Simulation summary

Calculations on trigonal SbSeBr (space group P3m1) with PET-OMAD-S+D3(BJ) (machine-learned potential) yield an average lattice thermal conductivity at room temperature of 2.363 W/mK, a phonon thermal conductivity κ<sub>ph</sub> in the plane normal to c at room temperature of 2.941 W/mK, a c-axis lattice thermal conductivity at room temperature of 1.208 W/mK and a mean κ<sub>lat</sub> of the monoisotopic crystal at room temperature of 2.382 W/mK.

Calculations on trigonal PbSi<sub>7</sub> (space group P3m1) with PBEsol (remark: doubtful: two programs disagree under PBEsol; metallic, and in good metals electrons carry most of the heat; the lattice part leaves out scattering by electrons, so may be too high) yield an average lattice thermal conductivity at room temperature of 13.84 W/mK, a phonon thermal conductivity κ<sub>ph</sub> in the plane normal to c at room temperature of 19.69 W/mK and a mean κ<sub>lat</sub> of the monoisotopic crystal at room temperature of 14.31 W/mK.

As measured, CdTe (F-43m) has a thermal conductivity of 5.85 W/(m K) (sphalerite, 300 K). Calculations on cubic CdTe with PBEsol yield an average lattice thermal conductivity at room temperature of 6.620 W/mK and a mean κ<sub>lat</sub> of the monoisotopic crystal at room temperature of 6.781 W/mK.

With PET-MAD-S 1.6 (machine-learned potential), we obtain for KLaO2 (space group R-3m) (at 5 GPa) an average lattice thermal conductivity at room temperature of 7.867 W/mK, a phonon thermal conductivity κ<sub>ph</sub> in the plane normal to c at room temperature of 9.475 W/mK, a c-axis lattice thermal conductivity at room temperature of 4.652 W/mK and a mean κ<sub>lat</sub> of the monoisotopic crystal at room temperature of 7.901 W/mK.

Calculations on tetragonal ordered In<sub>0.25</sub>Al<sub>0.75</sub>P<sub>0.5</sub>As<sub>0.5</sub> (space group P-4m2) (under uniaxial strain of -1% in the [110] direction) with PET-OMAD-S (machine-learned potential) yield an average lattice thermal conductivity at room temperature of 14.36 W/mK, a phonon thermal conductivity κ<sub>ph</sub> in the plane normal to c at room temperature of 17.31 W/mK, a c-axis lattice thermal conductivity at room temperature of 8.452 W/mK and a mean κ<sub>lat</sub> of the monoisotopic crystal at room temperature of 14.37 W/mK.

With PET-OMat-S (machine-learned potential), we obtain for monoclinic ordered Sn<sub>0.4</sub>Si<sub>0.6</sub> (space group C2/m) an average lattice thermal conductivity at room temperature of 19.38 W/mK and a mean κ<sub>lat</sub> of the monoisotopic crystal at room temperature of 20.46 W/mK.

Experiment gives InP (F-43m) a thermal conductivity of 0.68 W/(cm K), or 68 W/(m K) (300 K, n-type). Calculations on cubic InP (space group F-43m) with r²SCAN yield an average lattice thermal conductivity at room temperature of 76.69 W/mK and a mean κ<sub>lat</sub> of the monoisotopic crystal at room temperature of 77.53 W/mK.

Calculations on zircon-type YAsO<sub>4</sub> (space group I4<sub>1</sub>/amd) with PET-OMat-S (machine-learned potential) yield an average lattice thermal conductivity at room temperature of 10.41 W/mK, a phonon thermal conductivity κ<sub>ph</sub> in the plane normal to c at room temperature of 8.291 W/mK, a c-axis lattice thermal conductivity at room temperature of 14.65 W/mK and a mean κ<sub>lat</sub> of the monoisotopic crystal at room temperature of 10.42 W/mK.

Experiment gives RuAs2 (Pnnm) a thermal conductivity of 16 W/(m K) (polycrystal, 295 K, laser flash). Calculations on löllingite-type RuAs<sub>2</sub> with PET-OMat-S+D3(BJ) (machine-learned potential) yield an average lattice thermal conductivity at room temperature of 35.25 W/mK and a mean κ<sub>lat</sub> of the monoisotopic crystal at room temperature of 37.44 W/mK.

With PET-OMAD-S (machine-learned potential), we obtain for SnGe2STe2 (space group P3m1) (at 1 GPa) an average lattice thermal conductivity at room temperature of 1.582 W/mK, a phonon thermal conductivity κ<sub>ph</sub> in the plane normal to c at room temperature of 1.590 W/mK, a c-axis lattice thermal conductivity at room temperature of 1.566 W/mK and a mean κ<sub>lat</sub> of the monoisotopic crystal at room temperature of 1.591 W/mK.

Experimentally, ZnS (cubic, F-43m) has a thermal conductivity of 27 W/(m K) (single crystal, undoped). Experimentally, ZnS (phase not stated) has a thermal conductivity of 0.27 W/(cm K) (300 K, pulse method). Experimentally, ZnS (wurtzite, P63mc) has a thermal conductivity of 27 W/(m K) (in the basal plane). With r²SCAN, we obtain for 2H-ZnS an average lattice thermal conductivity at room temperature of 37.38 W/mK, a phonon thermal conductivity κ<sub>ph</sub> in the plane normal to c at room temperature of 37.39 W/mK, a c-axis lattice thermal conductivity at room temperature of 37.38 W/mK and a mean κ<sub>lat</sub> of the monoisotopic crystal at room temperature of 41.60 W/mK.

In the lab, ZnO (P63mc) shows a thermal conductivity of 54 W/(m K) (single crystal, along c, 300 K). In the lab, ZnO (wurtzite, P63mc) shows a thermal conductivity of 60 W/(m K) (300 K) and a thermal conductivity of 60 W/(m K) (in the basal plane). With PET-OMAD-S (machine-learned potential), we obtain for tetragonal ZnO (space group I4/m) an average lattice thermal conductivity at room temperature of 10.69 W/mK, a phonon thermal conductivity κ<sub>ph</sub> in the plane normal to c at room temperature of 9.244 W/mK, a c-axis lattice thermal conductivity at room temperature of 13.57 W/mK and a mean κ<sub>lat</sub> of the monoisotopic crystal at room temperature of 11.05 W/mK.

Calculations on orthorhombic B<sub>3</sub>As<sub>2</sub>N (space group Cmc2<sub>1</sub>) with r²SCAN yield an average lattice thermal conductivity at room temperature of 90.81 W/mK and a mean κ<sub>lat</sub> of the monoisotopic crystal at room temperature of 91.62 W/mK.

Calculations on orthorhombic Ca<sub>2</sub>SbF (space group Pmmn) with PBEsol (remark: doubtful) yield an average lattice thermal conductivity at room temperature of 2.437 W/mK and a mean κ<sub>lat</sub> of the monoisotopic crystal at room temperature of 2.448 W/mK.

Calculations on trigonal Al<sub>3</sub>PSb<sub>2</sub> (space group P3m1) (under uniaxial strain of +0.8% in the [0001] direction) with PET-OMAD-S (machine-learned potential) yield an average lattice thermal conductivity at room temperature of 18.52 W/mK, a phonon thermal conductivity κ<sub>ph</sub> in the plane normal to c at room temperature of 20.46 W/mK, a c-axis lattice thermal conductivity at room temperature of 14.65 W/mK and a mean κ<sub>lat</sub> of the monoisotopic crystal at room temperature of 18.75 W/mK.

With r²SCAN, we obtain for trigonal ordered Ga<sub>0.5</sub>Al<sub>0.5</sub>As<sub>0.5</sub>Sb<sub>0.5</sub> (space group P3m1) (under 6 GPa) an average lattice thermal conductivity at room temperature of 32.07 W/mK, a phonon thermal conductivity κ<sub>ph</sub> in the plane normal to c at room temperature of 35.41 W/mK, a c-axis lattice thermal conductivity at room temperature of 25.41 W/mK and a mean κ<sub>lat</sub> of the monoisotopic crystal at room temperature of 32.79 W/mK.

Measurements on KNbO3 (orthorhombic, Amm2) find a thermal conductivity of 4 W/(m K). Calculations on rhombohedral KNbO<sub>3</sub> with PET-OMAD-S (machine-learned potential) yield an average lattice thermal conductivity at room temperature of 8.312 W/mK, a phonon thermal conductivity κ<sub>ph</sub> in the plane normal to c at room temperature of 8.614 W/mK, a c-axis lattice thermal conductivity at room temperature of 7.711 W/mK and a mean κ<sub>lat</sub> of the monoisotopic crystal at room temperature of 8.355 W/mK.

With PET-OMAD-S (machine-learned potential), we obtain for LaAsO4 (space group I41/amd) an average lattice thermal conductivity at room temperature of 3.717 W/mK, a phonon thermal conductivity κ<sub>ph</sub> in the plane normal to c at room temperature of 2.938 W/mK, a c-axis lattice thermal conductivity at room temperature of 5.277 W/mK and a mean κ<sub>lat</sub> of the monoisotopic crystal at room temperature of 3.722 W/mK.

With r²SCAN, we obtain for hexagonal LiSrP (space group P-6m2) an average lattice thermal conductivity at room temperature of 4.231 W/mK, a phonon thermal conductivity κ<sub>ph</sub> in the plane normal to c at room temperature of 4.074 W/mK, a c-axis lattice thermal conductivity at room temperature of 4.546 W/mK and a mean κ<sub>lat</sub> of the monoisotopic crystal at room temperature of 4.261 W/mK.

Calculations on cubic ordered Sn<sub>0.125</sub>Si<sub>0.875</sub> (space group P-43m) with r²SCAN yield an average lattice thermal conductivity at room temperature of 49.76 W/mK and a mean κ<sub>lat</sub> of the monoisotopic crystal at room temperature of 55.55 W/mK.

Calculations on cubic LiCa<sub>4</sub>B<sub>3</sub>N<sub>6</sub> (space group Im-3m) with r²SCAN yield an average lattice thermal conductivity at room temperature of 4.946 W/mK and a mean κ<sub>lat</sub> of the monoisotopic crystal at room temperature of 5.005 W/mK.

With r²SCAN, we obtain for B12AsP (space group R3m) an average lattice thermal conductivity at room temperature of 138.0 W/mK, a phonon thermal conductivity κ<sub>ph</sub> in the plane normal to c at room temperature of 142.3 W/mK, a c-axis lattice thermal conductivity at room temperature of 129.5 W/mK and a mean κ<sub>lat</sub> of the monoisotopic crystal at room temperature of 150.4 W/mK.

In experiments on SnO2 (P42/mnm) at ambient pressure, the thermal conductivity is 30.3 W/(m K) (ceramic, 311 K, 98% SnO2, bulk density 6.62 g/cm3) and the thermal conductivity is 98 W/(m K) (along c, 300 K). In experiments on SnO2 (rutile, P42/mnm) at ambient pressure, the thermal conductivity is 55 W/(m K) (in the basal plane). Calculations on rutile SnO2 (space group P42/mnm) (at 5 GPa) with PET-OMat-S (machine-learned potential) yield an average lattice thermal conductivity at room temperature of 37.93 W/mK, a phonon thermal conductivity κ<sub>ph</sub> in the plane normal to c at room temperature of 32.00 W/mK, a c-axis lattice thermal conductivity at room temperature of 49.79 W/mK and a mean κ<sub>lat</sub> of the monoisotopic crystal at room temperature of 39.98 W/mK.

Calculations on Mg3Cd2HgTe6 (space group P3m1) with PBEsol (remark: doubtful) yield an average lattice thermal conductivity at room temperature of 2.332 W/mK, a c-axis lattice thermal conductivity at room temperature of 1.381 W/mK and a mean κ<sub>lat</sub> of the monoisotopic crystal at room temperature of 2.367 W/mK.

Experimentally, BAs (zincblende, F-43m) has a thermal conductivity of 1000 W/(m K) (single crystal, grown by chemical vapor transport) and a thermal conductivity of 1000 W/(m K) (single crystal, grown by CVT with NH4I). Experimentally, unstrained BAs (zincblende, F-43m) has a thermal conductivity of 1260 W/(m K) (single crystal, 298 K, isotopically pure 10B, highest of many spots, time-domain thermoreflectance). With PET-OMAD-S+D3(BJ) (machine-learned potential), we obtain for cubic BAs (space group F-43m) (under uniaxial strain of +1% in the [001] direction) an average lattice thermal conductivity at room temperature of 656.0 W/mK, a phonon thermal conductivity κ<sub>ph</sub> in the plane normal to c at room temperature of 655.2 W/mK, a c-axis lattice thermal conductivity at room temperature of 657.5 W/mK and a mean κ<sub>lat</sub> of the monoisotopic crystal at room temperature of 703.8 W/mK.

With PBEsol, we obtain for 3R-AgInO<sub>2</sub> an average lattice thermal conductivity at room temperature of 17.09 W/mK and a mean κ<sub>lat</sub> of the monoisotopic crystal at room temperature of 17.17 W/mK.

With r²SCAN, we obtain for tetragonal MgZn<sub>2</sub>S<sub>3</sub> (space group I-4m2) (under 2 GPa) an average lattice thermal conductivity at room temperature of 17.09 W/mK, a phonon thermal conductivity κ<sub>ph</sub> in the plane normal to c at room temperature of 18.57 W/mK and a mean κ<sub>lat</sub> of the monoisotopic crystal at room temperature of 17.83 W/mK.

With r²SCAN, we obtain for tetragonal BeZnS<sub>2</sub> (space group P-4m2) (under uniaxial strain of -1.5% in the [001] direction) an average lattice thermal conductivity at room temperature of 29.40 W/mK, a phonon thermal conductivity κ<sub>ph</sub> in the plane normal to c at room temperature of 32.51 W/mK, a c-axis lattice thermal conductivity at room temperature of 23.20 W/mK and a mean κ<sub>lat</sub> of the monoisotopic crystal at room temperature of 32.32 W/mK.

Calculations on tetragonal BeZnTe<sub>2</sub> (space group P-4m2) (under uniaxial strain of +1.6% in the [110] direction) with PET-OMat-S (machine-learned potential) yield an average lattice thermal conductivity at room temperature of 16.66 W/mK, a phonon thermal conductivity κ<sub>ph</sub> in the plane normal to c at room temperature of 17.74 W/mK, a c-axis lattice thermal conductivity at room temperature of 14.51 W/mK and a mean κ<sub>lat</sub> of the monoisotopic crystal at room temperature of 18.04 W/mK.

With PET-MAD-S 1.6 (machine-learned potential), we obtain for TiGeO4 (space group Cmmm) (+0.75% uniaxial strain along [001]) an average lattice thermal conductivity at room temperature of 18.74 W/mK and a mean κ<sub>lat</sub> of the monoisotopic crystal at room temperature of 19.02 W/mK.

In experiments on BaF2 (Fm-3m), the thermal conductivity is 11.7 W/(m K) (cubic, 286 K). Calculations on cubic BaF2 (space group Fm-3m) (started as C2/m) with PET-MAD-S 1.6 (machine-learned potential) yield an average lattice thermal conductivity at room temperature of 8.718 W/mK and a mean κ<sub>lat</sub> of the monoisotopic crystal at room temperature of 8.743 W/mK.

Measurements on MgScAlO4 (R-3m) find a thermal conductivity of 4.2 W/(m K) (295 K, laser flash). With PET-MAD-S 1.6 (machine-learned potential), we obtain for MgScAlO4 (space group Imma) an average lattice thermal conductivity at room temperature of 21.47 W/mK and a mean κ<sub>lat</sub> of the monoisotopic crystal at room temperature of 21.62 W/mK.